Computed values

Crystal & Symmetry & System & Functional & Remark & Result & experiment \\
\hline
Ga₂AlN₃ & P3m1, No. 156 & - & DFT-PBEsol & - & theoretical band gap 2.40 eV & Ga2AlN3 (alloy, P63mc): band gap 4.09 eV (film, photoluminescence peak) \\
Ga5H9 & I4mm & at 1 GPa & rev-vdW-DF2 & - & onset of strong absorption (10 per μm) 2.498 eV; reflectance at 589 nm 22.56 %; refractive index at 589 nm 2.808; extinction coefficient at 589 nm 0.061; refractive index at 193 nm 1.814; extinction coefficient at 193 nm 1.548 & - \\
K₂Sc₂As₂O & I4/mmm, No. 139 & - & SevenNet-0 (machine-learned potential) & doubtful: it includes the strain energy of another functional's geometry & formation energy -1.54 eV/atom & - \\
PdCuSn & P4/nmm & - & DFT-PBEsol & - & volume 16.4 Å³/atom & - \\
Ag₃ZrSe₄ & Pmm2, No. 25 & - & PET-OMat-S (machine-learned potential) & - & volume 28.0 Å³/atom & - \\
Rh3Zn & Imm2 & -0.75% biaxial strain in the (100) plane & DFT-PBEsol & - & density of states within about 0.2 eV of the Fermi level 0.678 states/eV per atom; mean Fermi velocity 4.254 10⁵ m/s; energy relative to the unstrained cell 2.349 meV/atom; mean in-plane stress, positive in tension -3.538 GPa & - \\
BaMg₂Si₂O₇ & C2/c, No. 15 & uniaxially strained by +2% along [100] & rigid-ion Morse (force field) & - & volume 13.5 Å³/atom & unstrained BaMg2Si2O7 (C2/c): volume 13.19 Å³/atom (diffraction) \\
TiCo₂Al & P4/mmm, No. 123 & - & DFT-r2SCAN & doubtful & volume 12.3 Å³/atom & - \\
stannite-type Cu₂ZnSiTe₄ & - & biaxial ε∥ = -3%, (110) plane & DFT-HSE06 & - & lattice constant a 5.976 Å; lattice constant c 11.62 Å; density 5.859 g/cm³; mean distance to the nearest neighbour 2.538 Å; shortest distance from Te to its first shell of neighbours 2.511 Å; longest distance from Te to its first shell of neighbours 2.688 Å & unstrained Cu2ZnSiTe4 (stannite, I-42m): density 5.77 g/cm³ (300 K, X-ray); unstrained Cu2ZnSiTe4 (tetragonal, I-42m): a = 5.98, c = 11.78 Å \\
BeMn₄Se₃Te₂ & Imm2, No. 44 & - & DFT-r2SCAN & not the ground state & density 4.531 g/cm³; mean distance to the nearest neighbour 2.548 Å; lattice constant a 4.140 Å; lattice constant b 4.199 Å; lattice constant c 30.40 Å; mean distance from the Mn site to its 4 nearest neighbours 2.623 Å & - \\
BaMoSbO₆ & P3̄1c, No. 163 & - & DFT-HSE06 & - & theoretical band gap 0.00 eV & - \\
PdFeOTe & Pmmn & spins parallel & DFT-PBEsol & - & density of states within about 0.4 eV of the Fermi level 0.744 states/eV per atom; spin polarisation near the Fermi level -34.37 %; largest spin moment on one atom 2.835 μB & - \\
In₈Pb₂AsP₃ & Pm, No. 6 & - & PET-MAD-S 1.6 (machine-learned potential) & - & volume 25.2 Å³/atom & - \\
Tl₄F₃Br & Pmmm, No. 47 & - & PBEsol0 & - & theoretical smallest direct gap 3.189 eV & - \\
YCu₂O₄ & I4₁/a, No. 88 & biaxial ε∥ = -1.5%, (001) plane & DFT-r2SCAN & - & magnetic moment 0.14 μB/atom & - \\
PtZn₇ & Fm3̄m, No. 225 & biaxial ε∥ = +1%, (110) plane & DFT-r2SCAN & doubtful: the k-mesh, or the interpolation on it, may be too coarse & density 9.560 g/cm³; mean distance to the nearest neighbour 2.682 Å; shortest distance from Pt to its first shell of neighbours 2.682 Å; strain normal to the (110) plane -0.888 % & - \\
SrV₂MoO₈ & C2/m, No. 12 & biaxial ε∥ = -1.5%, (010) plane & MACE-MPA-0 (machine-learned potential) & - & volume 15.6 Å³/atom & - \\
CaSnO₂ & Pmmn, No. 59 & - & r2SCAN+rVV10 & - & density 4.353 g/cm³; mean distance to the nearest neighbour 2.069 Å; lattice constant a 3.453 Å; lattice constant b 5.846 Å; lattice constant c 7.211 Å; mean distance from the Ca site to its 6 nearest neighbours 2.376 Å & - \\
C₂H₆Cl₅TaTe & Cmc2₁, No. 36 & at p = 4 GPa & r2SCAN+rVV10 & - & volume 14.5 Å³/atom & C2H6Cl5TaTe (Cmc21) at ambient pressure: volume 17.25 Å³/atom (100 K, diffraction) \\
GaAlSe₃ & Cmc2₁, No. 36 & - & r2SCAN+D3(BJ) & - & electron effective mass 0.20 m_e & - \\
K3NbO4 & I-42m & - & SevenNet-l3i5 (machine-learned potential) & without LO-TO splitting & highest zone-center phonon 786 cm-1 & - \\
CoPd₂PtTe₆ & R3̄, No. 148 & at p = 2 GPa & PBEsol+DMFT & - & theoretical band gap 0.00 eV & - \\
Ba2YAuO6 & Fm-3m & - & DFT-PBEsol & - & volume 14.5 Å³/atom & - \\
BiOI & - & atomically thin sheet & DFT-r2SCAN & - & formation energy -1.14 eV/atom & - \\